DFT results

* BaHfSi3O9 (No. 188), under biaxial strain of +1.6% in the (0001) plane, other dimensions fixed: mBJ (remark: doubtful) harmonic average of the effective mass of holes over crystal directions 3.687 m₀
* Sn4S7Se (No. 6): PBE+D3(BJ) d_min(Sn–first shell) 2.578 Å, maximum first-shell bond length around tin 2.692 Å
* HfSnS2Se2 (No. 6), (100) plane strained biaxially by +1.6%: vdW-DF cell volume per atom 28.1 Å³/atom
* NdIr3B2 (No. 191), uniaxially strained by +1.2% along [11-20]: LDA magnetic moment per atom 0.55 μ_B/atom
* SnPbSi6 (R3m), on the lattice of SnGeSi6: GFN1-xTB (tight binding) lowest ω_opt(Γ) (< 0 if imaginary) -33.07 cm^-1
* L12-ordered CuAu3: PBE ΔH_f -0.03 eV per atom [expt.: CuAu3 (phase not stated): formation enthalpy = -16.1 kJ/mol (298 K)]
* In2GaAl3N6 (No. 8): PET-MAD-S 1.6 (machine-learned potential) ΔH_f -0.93 eV per atom
* zinc-blende GeC (F-43m), -1.5% biaxial strain in the (110) plane: WC average electron effective mass 0.32 m₀
* Al2GaN3 (No. 156): PBEsol ΔH_f -1.17 eV per atom
* MgO2 (R-3m), +3.6% shear strain between [1-100] and [0001]: PET-OMAD-S (machine-learned potential) E_strained − E_unstrained 2.444 meV per atom, shearing stress (τ) 2.113 GPa
* WMoN2 (P-3m1), +2% biaxial strain in the (11-20) plane, other dimensions held: SevenNet-0 (machine-learned potential) E_strained − E_unstrained 22.48 meV per atom, average in-plane stress (tensile positive) 16.76 GPa
* Rb3LiO2 (No. 224): MACE-MPA-0 (machine-learned potential) (remark: without LO-TO splitting) highest phonon wavenumber at q = 0 (without LO–TO splitting) 300 cm^-1
* cubic LaAlO3 (No. 221), uniaxially strained by +1% along [001]: HSE06@PBE calculated bandgap energy 4.95 eV [expt.: unstrained LaAlO3 (perovskite, R-3c): band gap = 5.6 eV]
* AlB2-type HfB2 (No. 191), +3% strain along the [0001] axis, no transverse cell relaxation: PBEsol mean NN distance 2.047 Å, d_min(B–first shell) 1.805 Å, maximum first-shell bond length around boron 1.805 Å
* alpha-KHF2, uniaxially strained by -0.75% along [110]: LDA calculated bandgap energy 6.84 eV
* WMoO6 (No. 99), (001) plane strained biaxially by -1.5%: PBE calculated smallest direct gap 0.165 eV
* Al3GaN4 (No. 221), (001) plane strained biaxially by +1.5%: LAK calculated smallest direct gap 2.895 eV [expt.: Al0.75Ga0.25N (alloy, wurtzite, P63mc): band gap = 5.25 eV (film, 300 K, deep-UV photoluminescence)]
* B2 MnPd (No. 221): TPSS (remark: not the ground state) magnetic moment per atom 2.25 μ_B/atom
* marcasite-type CuSe2, (001) plane strained biaxially by -0.8%: PBEsol D(E) averaged from about 0.2 eV below to about 0.2 eV above E_F 0.484 states/eV per atom, E_strained − E_unstrained 0.922 meV per atom, average in-plane stress (tensile positive) -1.036 GPa
* YAlN2 (No. 166): PBEsol harmonic average of the effective mass of holes over crystal directions 0.444 m₀, isotropic shear modulus μ (Hill approximation) 101.2 GPa, E_VRH 259.6 GPa, stiffness matrix element C11 350.1 GPa, stiffness matrix element C12 138.3 GPa
* NbW3Se6Te2 (No. 6), uniaxially strained by -1.6% along [010]: optB88-vdW cell volume per atom 23.1 Å³/atom
* InS (Fm-3m): LDA stiffness matrix element C44 17.25 GPa
* Al3P2As (I-4m2): PBEsol cell volume per atom 21.2 Å³/atom
* GeSiO4 (No. 65), (001) plane strained biaxially by +2%: LDA calculated smallest direct gap 2.806 eV
* CaGaAl2As (P3m1), -3% uniaxial strain along [0001]: PW91 cell volume per atom 21.9 Å³/atom
* CaMgHf2P4 (No. 123): r²SCAN lowest ω_opt(Γ) (< 0 if imaginary) 46.71 cm^-1
* AuAgZn6 (No. 166): PBE density ρ 9.279 g cm⁻³, mean NN distance 2.707 Å, lattice parameter a 4.448 Å, cell length c 21.84 Å, mean first-shell distance ⟨R⟩ for the Zn site 2.773 Å
* Sc3C2F (No. 164), ordered, space group P3m1, 33% unlike pairs: SevenNet-l3i5 (machine-learned potential) energy difference ΔE with respect to the P-3m1 arrangement having 33% dissimilar-atom pairs -0.001 meV per atom
* WTiSi4 (C2/m): PET-MAD-S 1.6 (machine-learned potential) bulk modulus B_0 157 GPa
* HfTe2 (No. 164), (0001) plane strained biaxially by -2%: PBE+D3(BJ) lattice parameter a 3.811 Å, cell length c 6.636 Å, density ρ 8.629 g cm⁻³, mean NN distance 2.859 Å, d_min(Te–first shell) 2.859 Å, maximum first-shell bond length around tellurium 2.859 Å [expt.: unstrained HfTe2 (P-3m1): a = 3.951, c = 6.658 Å]
* HfSe2 (I-42d): PBEsol cell volume per atom 30.7 Å³/atom
* SnSe2, sheet: PBEsol mean in-plane stiffness (2D Young's modulus) 61.18 N/m